Simulation summary

r²SCAN run on BiHgOS (space group C2, monoclinic) (remark: without LO-TO splitting) finished: highest phonon wavenumber at q = 0 (without LO–TO splitting) = 487 cm-1
HSE06 run on Ba2SeH2 (space group I4/mmm, tetragonal), +0.5% biaxial strain in the (100) plane (remark: without LO-TO splitting) finished: highest phonon wavenumber at q = 0 (without LO–TO splitting) = 849 cm-1
PBEsol run on CoLaP (space group I41md, tetragonal), +1.6% biaxial strain in the (001) plane, other dimensions held (remark: without LO-TO splitting) finished: highest phonon wavenumber at q = 0 (without LO–TO splitting) = 306 cm-1
vdW-DF3-opt1 run on ZnAuGe (space group F-43m, cubic) (remark: without LO-TO splitting) finished: highest phonon wavenumber at q = 0 (without LO–TO splitting) = 152 cm-1
r²SCAN run on CaSr2S3 (space group P-3m1, trigonal) (remark: without LO-TO splitting) finished: highest phonon wavenumber at q = 0 (without LO–TO splitting) = 293 cm-1
PBEsol run on VCu (space group P4/nmm), at 16 GPa (remark: without LO-TO splitting) finished: highest phonon wavenumber at q = 0 (without LO–TO splitting) = 298 cm-1
HSE06 run on Ni2Al3 (space group I4/mmm) (remark: without LO-TO splitting) finished: highest phonon wavenumber at q = 0 (without LO–TO splitting) = 387 cm-1
r²SCAN run on Pb2MgSnTe4 (space group P4mm) (remark: without LO-TO splitting) finished: highest phonon wavenumber at q = 0 (without LO–TO splitting) = 195 cm-1
PET-OMat-S (machine-learned potential) run on ZnHg2PbTe4 (space group P-4m2, tetragonal) (remark: without LO-TO splitting) finished: highest phonon wavenumber at q = 0 (without LO–TO splitting) = 159 cm-1
PBEsol run on InSb-IV (space group Cmcm, orthorhombic), +2.4% uniaxial strain along [100], other dimensions held (remark: without LO-TO splitting) finished: highest phonon wavenumber at q = 0 (without LO–TO splitting) = 134 cm-1 [observed: unstrained InSb (F-43m): highest zone-centre phonon = 184.8 cm⁻¹]
HSE06 run on SrGeN2O8 (space group C2/m) (remark: without LO-TO splitting) finished: highest phonon wavenumber at q = 0 (without LO–TO splitting) = 1151 cm-1
PET-OMat-S (machine-learned potential) run on Ir2CaSrSi2 (space group P4mm, tetragonal) (remark: without LO-TO splitting) finished: highest phonon wavenumber at q = 0 (without LO–TO splitting) = 373 cm-1
SevenNet-l3i5 (machine-learned potential) run on Sc2O2Se (space group P-3m1, trigonal), -3% uniaxial strain along [0001], other dimensions held (remark: without LO-TO splitting) finished: highest phonon wavenumber at q = 0 (without LO–TO splitting) = 501 cm-1
PBEsol run on ZnO2 (space group Pa-3), +1% biaxial strain in the (110) plane (remark: without LO-TO splitting) finished: highest phonon wavenumber at q = 0 (without LO–TO splitting) = 864 cm-1
PBEsol run on Th4N4BrF3 (space group I4mm, tetragonal) (remark: without LO-TO splitting) finished: highest phonon wavenumber at q = 0 (without LO–TO splitting) = 676 cm-1
r²SCAN run on CdBaPH (space group P63mc, hexagonal), on the lattice of BaCaPH (remark: without LO-TO splitting) finished: highest phonon wavenumber at q = 0 (without LO–TO splitting) = 1187 cm-1